formula	space group	system	experimental value	method	remark	result
TiSiC2	R3m	-1.6% uniaxial strain along [0001]	-	PBEsol	-	hole mass (harmonic mean over directions) 1.338 m_e; energy relative to the unstrained cell 3.046 meV/atom; uniaxial stress, positive in tension -5.219 GPa
GeYSbS₄	I-4m2, tetragonal	at 1 GPa	-	PET-MAD-S 1.6 (machine-learned potential)	-	volume 23.0 Å³/atom
HgZnSeTe	R3m	+1% uniaxial strain along [11-20]	-	HSE06	doubtful: it includes the strain energy of another functional's geometry	energy relative to the unstrained cell 1.134 meV/atom
MgZn₂	C2/c, monoclinic	-	MgZn2 (P63/mmc): volume = 16.23 Å³/atom (diffraction)	PBEsol	-	volume 16.1 Å³/atom
TaWSe2Te2	P3m1	-	-	PBEsol	-	density of states within about 0.2 eV of the Fermi level 0.504 states/eV per atom
Sn4SSe2Te	Pmm2	-	-	LDA	-	volume 26.8 Å³/atom
SnSSe	-	two-dimensional crystal	-	HSE06@PBE	doubtful	electron affinity 5.12 eV
CsCl-type LaZn	Pm-3m, cubic	-	-	PBE	-	elastic Debye temperature 222.4 K
face-centered cubic cobalt	-	-	bulk modulus = 187 GPa (fcc)	MACE-MPA-0 (machine-learned potential)	-	bulk modulus 206 GPa
ordered Ga₀.₆₂₅Al₀.₃₇₅N	Cm, monoclinic	Cm order with 50% unlike pairs	-	LDA	doubtful: it includes the strain energy of another functional's geometry	energy relative to the P3m1 order -2.107 meV/atom
hcp iron	-	+1.5% uniaxial strain along [11-20]	-	EAM (force field)	-	energy relative to the unstrained cell 0.368 meV/atom; uniaxial stress, positive in tension 0.747 GPa
Al₂Cu	P-3m1, trigonal	+1.5% biaxial strain in the (11-20) plane	-	EAM (force field)	doubtful: it relaxed to a cell whose proportions differ from the given one's by over 8%; without LO-TO splitting	highest zone-center phonon frequency 266 cm-1
FePt₂	P-3m1, trigonal	-	-	rVV10	-	formation energy -0.13 eV/atom
BiSbNi2O6	R3	-	-	PBE+U	-	formation energy -1.58 eV/atom
Ca2BiH	P-6m2	at 6 GPa	-	r2SCAN	-	hole mass (harmonic mean over directions) 0.960 m_e
ScNbO4	Cmmm	-2.4% biaxial strain in the (010) plane	-	PBE	-	lattice constant a 6.533 Å; lattice constant b 6.985 Å; lattice constant c 3.054 Å; density 4.811 g/cm³; mean distance to the nearest neighbour 1.972 Å; shortest distance from Nb to its first shell of neighbours 1.927 Å
SnGe2	I4/mmm	-	-	GFN1-xTB (tight binding)	-	volume 17.8 Å³/atom
ordered In₀.₅Al₀.₅Sn₂N	P-6m2, hexagonal	-	-	r2SCAN	-	volume 20.4 Å³/atom
Ba4GaTaO8	C2/m	+3.6% uniaxial strain along [100]	-	r2SCAN	-	calculated smallest direct gap 3.668 eV
BeMg₃O₄	I-42m, tetragonal	-	-	WC	doubtful	hole mass (harmonic mean over directions) 1.008 m_e
LuScInN₃	Imm2, orthorhombic	-	-	PET-OMAD-S (machine-learned potential)	-	volume 12.2 Å³/atom
cesium antimonide	Fm-3m, cubic	at 2 GPa	-	PBE	-	volume 43.8 Å³/atom
Sr₂PtSeO₆	C2/m, monoclinic	-	-	PBEsol	-	lowest optical phonon at the zone centre (negative if imaginary) 88.51 cm⁻¹; mean electronic relative permittivity 4.091; long-wavelength refractive index (mean over directions) 2.023
Ga₂AlN₃	R3, rhombohedral	-	-	AM05	doubtful: it includes the strain energy of another functional's geometry	formation energy -0.79 eV/atom
delafossite copper aluminum oxide	R-3m, rhombohedral	-	-	r²SCAN+D3(BJ)	-	calculated smallest direct gap 2.876 eV
ZrMnCu₂	P4mm, tetragonal	-	-	r2SCAN	-	density of states within about 0.4 eV of the Fermi level 0.710 states/eV per atom; spin polarisation near the Fermi level -15.79 %; largest spin moment on one atom 3.892 μB
TiNb₃O₈	P2/m, monoclinic	-	-	PBEsol	-	density of states within about 0.4 eV of the Fermi level 0.476 states/eV per atom
LaYAl₂O₆	P4/mmm, tetragonal	+0.75% shear strain between [110] and [001]	-	PBE	-	energy relative to the unstrained cell 0.272 meV/atom; shear stress 1.084 GPa
Ti3NbC4	P-43m	-	-	PET-OMat-S (machine-learned potential)	without LO-TO splitting	highest zone-center phonon frequency 713 cm-1
cinnabar mercury telluride	-	-	HgTe (zinc blende, F-43m): highest zone-centre phonon = 116 cm⁻¹ (film, 1.5 K, resonant Raman scattering)	PET-OMat-S+D3(BJ) (machine-learned potential)	without LO-TO splitting	highest zone-center phonon frequency 167 cm-1
cubic SrSnO3	Pm-3m	on the lattice of CaSnO3	unstrained SrSnO3 (perovskite, Pnma): optical gap = 4.06 eV	HSE06@PBE	-	calculated band gap 3.66 eV
NbCu	P6₃/mmc, hexagonal	-	-	MACE-MPA-0 (machine-learned potential)	without LO-TO splitting	highest zone-center phonon frequency 298 cm-1